| compound | symmetry | functional | bulk elastic modulus [GPa] | experiment |
|---|---|---|---|---|
| Pd6AgHg5 | P2/m | DFT-r2SCAN | 131 | - |
| ScTi3N4 | Cmmm | DFT-r2SCAN | 274 | - |
| Ca2LuRuO6 | P21/c | DFT-r2SCAN | 160 | - |
| Ca4YO(BO3)3 | Cm | DFT-r2SCAN | 109 | - |
| Bi2Al4O9 | Pbam | r2SCAN+rVV10 | 127 | bulk modulus 122 GPa (synchrotron powder XRD in diamond anvil cell) |
| defect chalcopyrite HgAl2Te4 | - | DFT-r2SCAN | 31 | - |
| scheelite-type PbWO4 | - | r2SCAN+rVV10 | 81 | bulk modulus 67 GPa |
| MnIr2 | Immm | DFT-r2SCAN | 257 | - |
| Ba2Ag2Te3 | C2/m | r2SCAN+rVV10 | 38 | - |
| MnCoGe4 | I4/m | DFT-r2SCAN | 100 | - |
| α-Gd2Mo3O12 | - | r2SCAN+U | 74 | - |
| ordered SnTe0.875S0.125 | R3m | r2SCAN+rVV10 | 37 | - |
| α-Hf2O(PO4)2 | C2/m | DFT-r2SCAN | 92 | - |
| NdPtGe | I4_1md | DFT-r2SCAN | 116 | - |
| Y8Ge5Sb | I-4 | DFT-r2SCAN | 70 | - |
| Ti3Fe | Immm | DFT-r2SCAN | 120 | - |
| IrSbS | Pca21 | r2SCAN+rVV10 | 160 | - |
| Hf2Nb2C3 | C2/m | DFT-r2SCAN | 218 | - |
| Rb2Te3 | Pnma | r2SCAN+rVV10 | 16 | - |
| In2GaP3 | I-4m2 | DFT-r2SCAN | 74 | - |
| Rb2Li2GeO4 | P-1 | r2SCAN+rVV10 | 52 | - |
| Sc5SbS4 | Immm | DFT-r2SCAN | 95 | - |
| defect chalcopyrite HgGa2S4 | - | DFT-r2SCAN | 43 | bulk modulus 48.4 GPa (powder, high-pressure XRD in methanol-ethanol) |
| GdV2O4 | I4_1/amd | DFT-r2SCAN | 178 | - |